First-principles data

crystal	symmetry	system	functional	calculated band gap [eV]	experiment
HfCd$_{2}$O$_{4}$	C2/m, no. 12	biaxially strained by +1.5% in the (001) plane	DD-RSH-CAM	4.26	-
SrLiAs	P4/nmm, no. 129	with the lattice vectors of LiSrP	HISS+SOC	1.45	-
BaRuTe	P-6m2	-	DFT-HSE06	0.00	-
BaAuSi	P63/mmc	-	HSE12s+SOC	0.00	-
orthorhombic LaScO3	Pnma	+1.6% biaxial strain in the (001) plane, other dimensions held	RS-DDH	6.27	unstrained LaScO3 (Pnma): band gap = 6.0 eV (onset of optical conductivity)
MoHfGe$_{4}$	C2/m, no. 12	-	DFT-r2SCAN	0.00	-
TiRb$_{2}$Cl$_{4}$Br$_{2}$	I4/m, no. 87	with the lattice vectors of Rb$_{2}$ZrCl$_{4}$Br$_{2}$	DFT-HSE06	3.27	-
AgKCsSb	P2$_{1}$/m, no. 11	biaxially strained by -2.4% in the (001) plane	WC	1.01	-